Simulation summary

Task: estimate the PET-OMAD-S (machine-learned potential) result for Ti4Si3Ge [P2/m].
Answer: atomic volume 14.5 Å3/atom

Task: estimate the DFT (PBEsol) result for BaSrZr2O6 [P4/mmm, No. 123].
Answer: atomic volume 14.4 Å3/atom

Task: estimate the r2SCAN meta-GGA result for RhPt [R-3m, No. 166].
Answer: atomic volume 14.6 Å3/atom

Q: What does DFT (PBEsol) give for ThRh2 [P6_3/mmc, No. 194] (at 4.5 GPa)?
A: The atomic volume is 17.9 Å3/atom.
When ThRh2 (P63/mmc) at ambient pressure is measured, the volume is 18.09 Å³/atom (diffraction).

Q: What does MACE-MPA-0 (machine-learned potential) give for GaAl4As4P [R3m, No. 160]?
A: The atomic volume is 22.9 Å3/atom.

Task: estimate the DFT (PBEsol) result for NbRu [R-3m, No. 166].
Answer: atomic volume 15.4 Å3/atom
Experiment gives NbRu (P4/mmm) a volume of 15.88 Å³/atom (diffraction).

Q: What does DFT (PBEsol) give for In2GaAlS6 [Cm, No. 8]?
A: The atomic volume is 20.7 Å3/atom.

Q: What does r2SCAN meta-GGA give for Ni3Cu3Sn2 [Pm] (+2% uniaxial strain along [100])?
A: The atomic volume is 13.2 Å3/atom.

Task: estimate the PET-OMAD-S (machine-learned potential) result for B2 ScAg.
Answer: atomic volume 19.3 Å3/atom
Experiment gives it a volume of 19.86 Å³/atom (diffraction).

Task: estimate the PET-OMat-S (machine-learned potential) result for cobalt aluminate spinel (-2.4% uniaxial strain along [110]).
Answer: atomic volume 9.7 Å3/atom

Q: What does CHGNet 0.3.0 (machine-learned potential) give for wurtzite aluminum arsenide?
A: The atomic volume is 23.6 Å3/atom.
In the lab, AlAs (F-43m) shows a volume of 22.67 Å³/atom (diffraction).

Q: What does PET-OMat-S (machine-learned potential) give for ordered Sn0.5Ge0.5 [P6_3mc, No. 186]?
A: The atomic volume is 30.1 Å3/atom.

Task: estimate the SevenNet-0 (machine-learned potential) result for m-Ni4B3.
Answer: atomic volume 8.5 Å3/atom
As measured, it has a volume of 8.52 Å³/atom (diffraction).

Task: estimate the PBE+D3(BJ) result for ordered Mg0.75Zn0.25O [R-3m, No. 166] (+1% uniaxial strain along [0001]).
Answer: atomic volume 9.5 Å3/atom

Q: What does DFT (PBEsol) give for lanthanum gallate (LaGaO3) [Imma, No. 74] (-0.8% biaxial strain in the (010) plane)?
A: The atomic volume is 11.6 Å3/atom.
Experiment gives unstrained LaGaO3 (Pnma) a volume of 11.78 Å³/atom (diffraction).

Q: What does DFT (PBE) give for WTiC [Pna2_1, No. 33] (-0.75% biaxial strain in the (001) plane)?
A: The atomic volume is 12.5 Å3/atom.